Computed values

* pseudocubic cadmium indium selenide: r2SCAN E_f -0.73 eV/atom
* K2SiSe4 (space group #12): r²SCAN+rVV10 ρ 3.35 g/cm³, signed distance to the hull of all other phases (positive above) 16 meV/atom, cohesive energy 3.47 eV/atom
* WCoMgCl7 (space group #12): r²SCAN+U+rVV10 magnetic moment per atom 0.00 μ_B/atom
* double perovskite TaInSr2O6: HSE06 calculated direct gap Eg^dir 6.03 eV, ρ 7.04 g/cm³, signed distance to the hull of all other phases (positive above) -40 meV/atom [experimental value: band gap = 3.84 eV (powder, diffuse reflectance)]
* NbTaCN (space group #160), ISPIN = 1: r2SCAN compression modulus 319 GPa
* RbNaNiP2 (space group Cmcm): r2SCAN ρ 3.43 g/cm³, signed distance to the hull of all other phases (positive above) -16 meV/atom, cohesive energy 3.22 eV/atom
* Hf3Co3SbTe3 (space group #160): r²SCAN+rVV10 V/N 21.1 Å3/atom
* Pb2K2S3 (space group #155): r2SCAN E_f -0.88 eV/atom
* AlZnGdTe4 (space group #62): r²SCAN+rVV10 E_f -0.82 eV/atom
* NiAgF6 (space group #2): r²SCAN+U ρ 4.82 g/cm³, signed distance to the hull of all other phases (positive above) 33 meV/atom
* Nb5Ba2O9 (space group #123), temperature: 1200: PET-MAD corrected by r²SCAN, by classical dynamics at 300 K linear CTE at 300 K (MD, DFT-corrected potential) 8.9 ppm/K
* CrMnNaTe2 (space group #115): r2SCAN magnetic moment per atom 0.00 μ_B/atom
* AuK5O2I2 (space group #55): r²SCAN+rVV10 ρ 4.15 g/cm³, signed distance to the hull of all other phases (positive above) -54 meV/atom, cohesive energy 3.12 eV/atom
* monoclinic KClO3 (space group P21/m): DD-r²SCANH calculated band-gap energy 10.09 eV [experimental value: band gap = 8.0 eV (reflection and photoemission yield spectra)]
* Ga2NiCoSc2 (space group #11), ISPIN = 1: PBE E_f -0.59 eV/atom
* Y2Rh3Si (space group R-3m): r2SCAN magnetic moment per atom 0.00 μ_B/atom
* holmium oxyorthosilicate (space group #14): HSE06 (remark: 4f levels left out) calculated direct gap Eg^dir 6.70 eV
* RaNaSF (space group #129): DD-r²SCANH with spin-orbit coupling calculated band-gap energy 5.16 eV
* hafnium chloronitride (space group #166): r²SCAN+rVV10 compression modulus 59 GPa
* niobium oxydiiodide (space group #5): HSE06 calculated direct gap Eg^dir 1.76 eV
* FeH (space group Fm-3m): r2SCAN maximum magnetic moment on an individual atom 2.48 μ_B, saturation magnetic polarisation Js 2.18 T, magnitude of the spin polarisation of the Fermi-level density of states 59 %, FM stabilisation energy against the most favourable competing order 74 meV per magnetic atom [experimental value: FeH (P63/mmc): ordered moment = 2.2 μB (powder, for Fe); FeH (ε' (double hcp), P63/mmc): saturation moment per atom = 1.1 μB (0 K, approximate, x about 1)]
* Nb3PbS6 (space group #193): r2SCAN magnetic moment per atom 0.00 μ_B/atom
* Mg5Ca4Li3 (space group #187): r2SCAN E_f -0.09 eV/atom
* MoRb2Br6 (space group #128): r²SCAN+U+rVV10 maximum magnetic moment on an individual atom 1.60 μ_B, saturation magnetic polarisation Js 0.00 T, FM stabilisation energy against the most favourable competing order -4 meV per magnetic atom
* ScFeO3 (space group #185): r²SCAN+U stabilisation energy of the lowest-energy order found (collinear or non-collinear) with respect to the candidate's own magnetic order 13.4 meV per magnetic atom, energy gain of noncollinear order at fixed geometry 17.6 meV per magnetic atom, angle between the nearest non-collinear spins 120 deg, noncollinear stabilization energy relative to the most stable collinear configuration 13.4 meV per magnetic atom, E(lowest coplanar or collinear) − E(noncoplanar) 0.0 meV per magnetic atom, energy of the FM state above the lowest magnetic order (collinear or noncollinear) 192 meV per magnetic atom
* BiRb4Br3 (space group #152): r²SCAN+rVV10 V/N 36.6 Å3/atom
* TiMnI2Cl2 (space group #164): HSE06 maximum magnetic moment on an individual atom 4.56 μ_B, saturation magnetic polarisation Js 0.00 T
* FeS2O6F2 (space group #5): r²SCAN+U magnetic moment per atom 0.00 μ_B/atom
* Rb2Mo8O25 (space group C2/m): r²SCAN+rVV10 ρ 4.26 g/cm³, cohesive energy 5.57 eV/atom
* Mg2ZrBr6 (space group P21/m): HSE06 calculated band-gap energy 0.93 eV
* ReNpB4 (space group #55): PBEsol ρ 12.91 g/cm³, DOS at the Fermi level 0.99 per eV per atom
* Sc3AsS3 (space group #7): HSE06 calculated direct gap Eg^dir 0.84 eV